Calculated properties

Compound  Symmetry  System  Functional  Result  lab value
CoSnC4O4Cl3  R3  -  r2SCAN+rVV10  lattice energy 96.5 kJ/mol  -
Na3LuSb2  I-42d, no. 122  -  r2SCAN with spin-orbit coupling  spin splitting at the valence edge in r2SCAN 50 meV; Rashba coefficient of the valence edge in r2SCAN 0.49 eV Å; share of the valence edge's spins on one axis in r2SCAN 100 %; overall share of the valence edge's spins on one axis in r2SCAN 50 %; spin splitting at the conduction edge in r2SCAN 0.000 meV  -
HfCu2Ga5  I4/mmm, no. 139  -  r2SCAN  energy of formation -0.2 eV per atom  -
CsLuHfO4  P-1, no. 2  -  HSE06  calculated band gap 5.2 eV  -
Mn2CoNi  P4/mmm, no. 123  -  r2SCAN  volume 12 Å³ per atom  -
2H-BaCoO3  P63/mmc, no. 194  element: Co  PBEsol+U+V  mean U by linear response 8.53 eV; mean V to the ligands by linear response 1.20 eV; d share of the valence-band top by PBEsol+U+V 4 %  -
LiOCN  R3m, no. 160  -  HSE06  calculated least direct gap 6.50 eV; density 1.84 g/cm³; energy above competing phases 144 meV/atom  -
YbO  Fm-3m  -  HSE06  calculated least direct gap 1.03 eV; density 10.83 g/cm³  YbO (Fm-3m): band gap 0.25 eV (film, optical absorption)
BaHg2Sn2  I4/mmm, no. 139  -  r2SCAN  density 8.72 g/cm³; cohesive energy 2.33 eV/atom; states at Fermi level 0.30 per eV per atom  -
NiIrO3  P-1, no. 2  -  r2SCAN  density 9.61 g/cm³; energy above competing phases 119 meV/atom; cohesive energy 4.98 eV/atom  -
Gd2OsGe  Amm2  -  r2SCAN  volume 23 Å³ per atom  -
NaY2TeBr5  Pm, no. 6  -  HSE06  calculated band gap 2.4 eV  -
NaN3  I4/mcm  -  r2SCAN+rVV10  bulk modulus 39 GPa  NaN3 (C2/m): bulk modulus 17.56 GPa (equation of state)
BaLa3O4Cl4  P4mm  -  PBE  net moment 0.1 μB per atom  -
CsIn3Te5  Cm  -  r2SCAN+rVV10  net moment 0.0 μB per atom  -
KCaF3  R-3c  -  r2SCAN0  volume 17 Å³ per atom  -
As8S14  P-1, no. 2  -  r2SCAN+D4  energy of formation -0.1 eV per atom  -
TaCo3  P63/mmc, no. 194  -  r2SCAN  net moment 0.0 μB per atom  -
KSnSb  P63mc, no. 186  -  r2SCAN  density 4.21 g/cm³; energy above competing phases -43 meV/atom; cohesive energy 2.66 eV/atom  -
Na2PdF4  P21/c, no. 14  -  r2SCAN  volume 14 Å³ per atom  -
KNaO  P4/nmm, no. 129  -  r2SCANh  energy of formation -1.2 eV per atom  -
Cs3Ni2O5  Cm, no. 8  -  r2SCAN+rVV10  density 4.27 g/cm³; cohesive energy 3.86 eV/atom  -
NiBe5C  P4/mmm, no. 123  -  PBE  net moment 0.0 μB per atom  -
Rb2BeF4  Fd-3m  -  PBE  density 3.49 g/cm³; energy above competing phases 179 meV/atom; cohesive energy 4.29 eV/atom  -
SrCuScS3  Cmcm, no. 63  -  r2SCAN  density 4.03 g/cm³; energy above competing phases -46 meV/atom; cohesive energy 4.96 eV/atom  -
LaMnCuGe2  I-4m2, no. 119  -  PBE  net moment 0.7 μB per atom  -
LuHfHO3  Pc, no. 7  -  r2SCAN  density 9.27 g/cm³  -
LaRh2Ga2  P4/nmm  -  r2SCAN+rVV10  net moment 0.0 μB per atom  -
Si3As4S12  P23  -  HSE06  calculated band gap 1.5 eV  -
K2FeSe2  Ibam, no. 72  -  r2SCAN  energy of formation -1.1 eV per atom  -
Li4Mo5O10  C2/m, no. 12  -  r2SCAN+U  energy of formation -2.0 eV per atom  -
Fe3Sc2Ga3Se12  P63, no. 173  -  r2SCAN  calculated band gap 0.2 eV  -